Task: estimate the HSE06 result for monoclinic Zn₂Sn₂Sb₃As [C2].
Answer: calculated electronic band gap 0.46 eV

Q: What does HSE06 give for hexagonal Rb₃BSe₃ [P6₃/m]?
A: The calculated electronic band gap is 2.74 eV.

Q: What does PBEsol give for TiVTc4 [P4/mmm]?
A: The calculated electronic band gap is 0.00 eV.

Q: What does HSE06 give for orthorhombic CsPbF₃ [Amm2]?
A: The calculated electronic band gap is 4.37 eV.

Q: What does HSE06 give for tetragonal Be₂TeSe [P-4m2]?
A: The calculated electronic band gap is 2.60 eV.

Task: estimate the r2SCAN result for orthorhombic Mo₅Ir₃ [Amm2].
Answer: calculated electronic band gap 0.00 eV

Task: estimate the DD-r²SCANH with spin-orbit coupling result for tetragonal CuAlTe₂ [P-4m2].
Answer: calculated electronic band gap 1.61 eV
Measurements on CuAlTe2 (I-42d) find a band gap of 2.06 eV.

Q: What does HSE06 give for trigonal In₂S₃ [P3₁12]?
A: The calculated electronic band gap is 1.76 eV.
When In2S3 (beta, tetragonal, I41/amd) is measured, the band gap is 2.0 eV (single crystal, optical absorption).

Task: estimate the HSE06 result for tetragonal NdDyBiO₄I [P4mm] (remark: 4f levels left out).
Answer: calculated electronic band gap 3.12 eV

Q: What does r²SCANh give for BaPbTi2O6 [I4mm]?
A: The calculated electronic band gap is 3.10 eV.

Q: What does HSE06 give for trigonal Fe₃Cr₃W₈N₁₆ [P-3m1]?
A: The calculated electronic band gap is 0.00 eV.

Q: What does HSE06 give for CaBeP2 [Pnma]?
A: The calculated electronic band gap is 0.00 eV.

Q: What does HSE06 give for CsSmW2O8 [C2/c] (remark: 4f levels left out)?
A: The calculated electronic band gap is 5.08 eV.

Q: What does HSE06 give for rhombohedral ZnTaWN₃ [R3m]?
A: The calculated electronic band gap is 0.00 eV.

Q: What does HSE06 give for Ba3Be4Si4B4O21 [Pmn21]?
A: The calculated electronic band gap is 8.08 eV.

Q: What does r²SCAN+rVV10 give for tetragonal BiSb [I4mm]?
A: The calculated electronic band gap is 0.00 eV.

Q: What does HSE06 give for orthorhombic BaTa₂Si₄O₁₄ [Cmm2]?
A: The calculated electronic band gap is 5.65 eV.

Q: What does r²SCAN+rVV10 give for orthorhombic Rb₂NiAs₂ [Cmcm]?
A: The calculated electronic band gap is 0.45 eV.

Q: What does HSE06+D3 give for rhombohedral PtSe₂ [R-3m]?
A: The calculated electronic band gap is 0.32 eV.
In experiments on PtSe2 (1T, P-3m1), the band gap is 0.62 eV (film, bilayer, scanning tunneling spectroscopy).

Q: What does r2SCAN give for tetragonal Pt₂AlSi₃ [P-4m2]?
A: The calculated electronic band gap is 0.00 eV.

Q: What does DD-r²SCANH with spin-orbit coupling give for triclinic Tl₂Ba₂Mg₁₁Sb₂F₃₄ [P-1]?
A: The calculated electronic band gap is 7.96 eV.

Q: What does HSE06 give for orthorhombic RbAl₃GeSb₂ [Ama2]?
A: The calculated electronic band gap is 0.35 eV.

Task: estimate the r²SCAN+rVV10 result for CdSiSb2 [P-4m2].
Answer: calculated electronic band gap 0.00 eV

Q: What does r²SCAN+U give for monoclinic GdMoO₄ [C2/c]?
A: The calculated electronic band gap is 1.08 eV.